With PBE, we obtain for Cr4PdC2P [I4/mcm] a cell length a of 5.413 Å and a c-axis lattice parameter of 11.30 Å.
With PBEsol, we obtain for Hg2STe [P-4m2] (+1.5% uniaxial strain along [001]) a cell length a of 4.368 Å, a c-axis lattice parameter of 6.277 Å, a theoretical density of 7.778 g/cm³, a mean nearest-neighbour distance of 2.644 Å, a shortest Hg–neighbor distance in the first coordination shell of 2.596 Å and a maximum distance from Hg to its first-shell neighbors of 2.789 Å.
With PBE, we obtain for PtPdSi2 [Pmn2_1] a cell length a of 3.580 Å, a lattice parameter b of 5.620 Å, a c-axis lattice parameter of 6.049 Å, a theoretical density of 9.761 g/cm³ and a mean nearest-neighbour distance of 2.443 Å.
Calculations on InGaAl2N4 [Pm] (-1.2% biaxial strain in the (010) plane) with PBEsol yield a cell length a of 5.190 Å, a lattice parameter b of 3.248 Å, a c-axis lattice parameter of 5.548 Å, a theoretical density of 5.230 g/cm³, a mean nearest-neighbour distance of 1.915 Å and a shortest N–neighbor distance in the first coordination shell of 1.853 Å.
Calculations on tungsten(IV) sulfide [P6_3/mmc] (at 1 GPa) with PBE+D3(BJ) yield a cell length a of 3.145 Å, a c-axis lattice parameter of 11.98 Å, a theoretical density of 8.022 g/cm³, a mean nearest-neighbour distance of 2.404 Å, a shortest W–neighbor distance in the first coordination shell of 2.404 Å and a maximum distance from W to its first-shell neighbors of 2.404 Å. Experiment gives WS2 (C7, P63/mmc) at ambient pressure a = 3.16, c = 12.3 Å. Experiment gives WS2 (P63/mmc) at ambient pressure a density of 7.4 g/cm³.
With PBE, we obtain for RbKLa2Te4 [C2/m] a cell length a of 16.99 Å, a lattice parameter b of 4.736 Å, a c-axis lattice parameter of 8.201 Å, a theoretical density of 4.653 g/cm³, a mean nearest-neighbour distance of 3.349 Å and a conventional unit cell angle β of 99.21 degrees.
Calculations on RbCuTiN2 [P-4m2] (-0.8% biaxial strain in the (110) plane) with PBEsol yield a cell length a of 3.558 Å, a c-axis lattice parameter of 6.380 Å, a theoretical density of 4.625 g/cm³, a mean nearest-neighbour distance of 2.181 Å, a shortest Ti–neighbor distance in the first coordination shell of 2.007 Å and a maximum distance from Ti to its first-shell neighbors of 2.007 Å.
Calculations on RbGa3 [I-4m2] (-2.4% biaxial strain in the (100) plane) with PBE yield a cell length a of 6.421 Å, a c-axis lattice parameter of 14.88 Å, a theoretical density of 4.790 g/cm³, a mean nearest-neighbour distance of 2.814 Å, a shortest Ga–neighbor distance in the first coordination shell of 2.490 Å and a maximum distance from Ga to its first-shell neighbors of 2.863 Å. As measured, unstrained RbGa3 (I-4m2) has a = 6.315 Å (single crystal, single-crystal X-ray diffraction).
With PBEsol, we obtain for Al8C3N4 [R-3m] (at 2.5 GPa) a cell length a of 3.201 Å, a c-axis lattice parameter of 55.22 Å, a theoretical density of 3.129 g/cm³, a mean nearest-neighbour distance of 1.881 Å, a shortest N–neighbor distance in the first coordination shell of 1.837 Å and a maximum distance from N to its first-shell neighbors of 1.967 Å. Measurements on Al8C3N4 (R-3m) at ambient pressure find a = 3.211 Å and a density of 3.05 g/cm³.
Calculations on LaYAl2O6 [R32] (-2.4% uniaxial strain along [0001]) with PBE yield a cell length a of 5.386 Å, a c-axis lattice parameter of 12.69 Å, a theoretical density of 5.902 g/cm³, a mean nearest-neighbour distance of 1.998 Å, a shortest La–neighbor distance in the first coordination shell of 2.417 Å and a maximum distance from La to its first-shell neighbors of 2.417 Å.
With r2SCAN+rVV10, we obtain for SnGeO2 [P4/nmm] a cell length a of 3.681 Å, a c-axis lattice parameter of 9.067 Å, a theoretical density of 6.036 g/cm³, a mean nearest-neighbour distance of 2.139 Å, a shortest Sn–neighbor distance in the first coordination shell of 2.193 Å and a maximum distance from Sn to its first-shell neighbors of 2.193 Å.
Calculations on GeGa2S4 [R-3m] (at 4 GPa) with rev-vdW-DF2 yield a cell length a of 3.570 Å, a c-axis lattice parameter of 34.02 Å, a theoretical density of 4.516 g/cm³, a mean nearest-neighbour distance of 2.448 Å, a shortest S–neighbor distance in the first coordination shell of 2.346 Å and a maximum distance from S to its first-shell neighbors of 2.655 Å.
Calculations on ScBiO2Te [I4mm] (-3% biaxial strain in the (110) plane) with PBEsol yield a cell length a of 3.792 Å, a c-axis lattice parameter of 11.89 Å, a theoretical density of 8.043 g/cm³, a mean nearest-neighbour distance of 2.359 Å, a shortest Bi–neighbor distance in the first coordination shell of 2.299 Å and a maximum distance from Bi to its first-shell neighbors of 2.299 Å.
With PBE, we obtain for Cr2HfTiN4 [P2/m] a cell length a of 5.066 Å, a lattice parameter b of 3.086 Å, a c-axis lattice parameter of 5.326 Å, a theoretical density of 8.232 g/cm³, a mean nearest-neighbour distance of 2.112 Å and a conventional unit cell angle β of 110.6 degrees.
With PBEsol, we obtain for BiIn3O6 [R3] (+2% biaxial strain in the (0001) plane) a cell length a of 5.756 Å, a c-axis lattice parameter of 14.37 Å, a theoretical density of 7.848 g/cm³, a mean nearest-neighbour distance of 2.178 Å, a shortest In–neighbor distance in the first coordination shell of 2.134 Å and a maximum distance from In to its first-shell neighbors of 2.289 Å.
Calculations on platinum disulphide [P-3m1] (-1% biaxial strain in the (0001) plane) with PBE+D3(BJ) yield a cell length a of 3.547 Å, a c-axis lattice parameter of 4.728 Å, a theoretical density of 8.353 g/cm³, a mean nearest-neighbour distance of 2.388 Å, a shortest S–neighbor distance in the first coordination shell of 2.388 Å and a maximum distance from S to its first-shell neighbors of 2.388 Å. In experiments on unstrained PtS2 (Cd(OH)2 type, P-3m1), a = 3.543, c = 5.039 Å (293 K, X-ray powder diffraction). In experiments on unstrained PtS2 (hexagonal, P-3m1), the density is 7.66 g/cm³ (powder).
Calculations on In2PAs [R3m] with r2SCAN yield a cell length a of 4.246 Å, a c-axis lattice parameter of 41.62 Å, a theoretical density of 5.144 g/cm³ and a mean nearest-neighbour distance of 2.585 Å.
Calculations on alpha-trisilicon tetranitride [P31c] (-1.2% biaxial strain in the (0001) plane) with PBEsol yield a cell length a of 7.678 Å, a c-axis lattice parameter of 5.674 Å, a theoretical density of 3.216 g/cm³, a mean nearest-neighbour distance of 1.724 Å, a shortest Si–neighbor distance in the first coordination shell of 1.719 Å and a maximum distance from Si to its first-shell neighbors of 1.747 Å. When unstrained Si3N4 (α, P31c) is measured, the density is 3.2 g/cm³ (300 K). When unstrained Si3N4 (α, hexagonal, P31c) is measured, a = 7.8 Å.
Calculations on LiCa4GaAs4 [Cm] (+2.4% uniaxial strain along [001]) with PBE yield a cell length a of 15.91 Å, a lattice parameter b of 4.222 Å, a c-axis lattice parameter of 7.400 Å, a theoretical density of 3.586 g/cm³, a mean nearest-neighbour distance of 2.688 Å and a shortest As–neighbor distance in the first coordination shell of 2.470 Å.
Calculations on SnGe2Te3 [P-3m1] with PBEsol yield a cell length a of 4.260 Å, a c-axis lattice parameter of 10.47 Å, a theoretical density of 6.528 g/cm³ and a mean nearest-neighbour distance of 2.991 Å.
With PBE, we obtain for NaLaRu2O6 [I-42m] (-0.8% biaxial strain in the (001) plane) a cell length a of 5.429 Å, a c-axis lattice parameter of 8.026 Å, a theoretical density of 6.459 g/cm³, a mean nearest-neighbour distance of 2.082 Å, a shortest O–neighbor distance in the first coordination shell of 1.977 Å and a maximum distance from O to its first-shell neighbors of 2.007 Å.
With r2SCAN, we obtain for WMoGe2Si2 [P4mm] a cell length a of 3.265 Å, a c-axis lattice parameter of 8.002 Å, a theoretical density of 9.366 g/cm³ and a mean nearest-neighbour distance of 2.619 Å.
Calculations on Hf3TiO8 [P-4m2] (at 4 GPa) with PBE yield a cell length a of 3.539 Å, a c-axis lattice parameter of 10.35 Å, a theoretical density of 9.116 g/cm³, a mean nearest-neighbour distance of 2.029 Å, a shortest Hf–neighbor distance in the first coordination shell of 2.036 Å and a maximum distance from Hf to its first-shell neighbors of 2.047 Å.
Calculations on Hf3TiCN3 [P4mm] (+2% biaxial strain in the (110) plane) with r2SCAN yield a cell length a of 3.198 Å, a c-axis lattice parameter of 9.145 Å, a theoretical density of 11.32 g/cm³, a mean nearest-neighbour distance of 2.194 Å, a shortest C–neighbor distance in the first coordination shell of 2.192 Å and a maximum distance from C to its first-shell neighbors of 2.295 Å.
Calculations on TlI-type stannous sulfide with PBEsol yield a cell length a of 4.035 Å, a lattice parameter b of 11.28 Å, a c-axis lattice parameter of 4.034 Å, a theoretical density of 5.455 g/cm³, a mean nearest-neighbour distance of 2.589 Å and a shortest Sn–neighbor distance in the first coordination shell of 2.589 Å. Experiment gives SnS (Pnma) a density of 5.08 g/cm³ (288 to 298 K).
Calculations on CdHgSSe [R3m] (-1.5% biaxial strain in the (0001) plane) with PBEsol yield a cell length a of 4.174 Å, a c-axis lattice parameter of 21.01 Å, a theoretical density of 6.666 g/cm³, a mean nearest-neighbour distance of 2.549 Å, a shortest Hg–neighbor distance in the first coordination shell of 2.554 Å and a maximum distance from Hg to its first-shell neighbors of 2.646 Å.
Calculations on TaNbW2Se8 [Pmm2] (-2.4% biaxial strain in the (010) plane) with r2SCAN+D3(BJ) yield a cell length a of 3.291 Å, a lattice parameter b of 13.06 Å, a c-axis lattice parameter of 5.717 Å, a theoretical density of 8.602 g/cm³, a mean nearest-neighbour distance of 2.541 Å and a shortest Ta–neighbor distance in the first coordination shell of 2.544 Å.
With LDA, we obtain for SnSi3O8 [P3m1] a cell length a of 5.411 Å, a c-axis lattice parameter of 9.104 Å, a theoretical density of 2.381 g/cm³ and a mean nearest-neighbour distance of 1.626 Å.
Calculations on Y2Sc3N5 [R-3m] with LDA yield a cell length a of 3.249 Å, a c-axis lattice parameter of 39.79 Å, a theoretical density of 5.240 g/cm³, a mean nearest-neighbour distance of 2.279 Å, a shortest Y–neighbor distance in the first coordination shell of 2.356 Å and a maximum distance from Y to its first-shell neighbors of 2.356 Å.
With PBE+D3(BJ), we obtain for SnCdO2 [P4mm] (at 1.5 GPa) a cell length a of 3.944 Å, a c-axis lattice parameter of 4.177 Å, a theoretical density of 6.724 g/cm³, a mean nearest-neighbour distance of 2.212 Å, a shortest O–neighbor distance in the first coordination shell of 2.201 Å and a maximum distance from O to its first-shell neighbors of 2.244 Å.
With PBEsol, we obtain for InAl7N8 [P4/mmm] (+3% biaxial strain in the (001) plane) a cell length a of 3.030 Å, a c-axis lattice parameter of 16.20 Å, a theoretical density of 4.642 g/cm³, a mean nearest-neighbour distance of 1.973 Å, a shortest In–neighbor distance in the first coordination shell of 2.142 Å and a maximum distance from In to its first-shell neighbors of 2.266 Å.
With PBEsol, we obtain for CsKAgInCl6 [P4/nmm] a cell length a of 7.299 Å, a c-axis lattice parameter of 10.30 Å, a theoretical density of 3.675 g/cm³ and a mean nearest-neighbour distance of 2.751 Å.